Computed values

Q: What does r2SCAN give for Cu₂O containing 10^15.1 N atoms/cm³, grown at 900 °C and anion richness 0 (0 = anion-poor, 1 = anion-rich)?
A: The log₁₀ of the valence-band hole concentration in cm⁻³ is 20.28.

Task: estimate the DFT (r2SCAN) result for GaNiSi (F4̄3m).
Answer: net spin moment 0.0 μB/atom

Q: What does r2SCAN+rVV10 give for AsSeZr (P4/nmm)?
A: The ρ is 6.90 g/cm^3, the E_coh is 5.14 eV/atom and the total density of states (TDOS) at E_F is 0.349 per eV per atom.

Q: What does DFT (r2SCAN) give for the (001) surface of Ni₂SbSc₂Sn (P4̄m2)?
A: The non-dissociative CH₄ adsorption energy with the r2SCAN functional is -0.21 eV.

Task: estimate the DFT (PBE) result for the (010) surface of Ba₄CsPt₅ (Cmcm).
Answer: surface energy γ 0.1 J/m²

Task: estimate the DFT (PBE) result for MgPt7 (Fm-3m).
Answer: net spin moment 0.0 μB/atom

As measured, KErTe2 (R-3m) has a volume of 34.06 Å³/atom (diffraction).
Task: estimate the r2SCAN+rVV10 result for KErTe2 (R-3m).
Answer: volume per atom 34 Å³ per atom

Task: estimate the DFT (PBE) result for BaP₂Rh₂ (I4/mmm).
Answer: ρ 6.72 g/cm^3, energy relative to the most stable decomposition products -99 meV/atom, E_coh 5.05 eV/atom and total density of states (TDOS) at E_F 0.69 per eV per atom

Task: estimate the r2SCAN+rVV10 result for AcRh3B (Pm-3m).
Answer: volume per atom 16 Å³ per atom

Q: What does r2SCAN+rVV10 give for BrCrTe (Pmmn)?
A: The exfoliation energy normalised by in-plane area is 17.0 meV/Å².

Task: estimate the DFT (r2SCAN) result for GeLaPt₂ (Cmcm).
Answer: E_form -1.1 eV/atom

Q: What does DFT (r2SCAN) give for AcPt2Sn2 (C2/m) (no spin)?
A: The ρ is 11.99 g/cm^3, the E_coh is 5.23 eV/atom and the total density of states (TDOS) at E_F is 0.502 per eV per atom.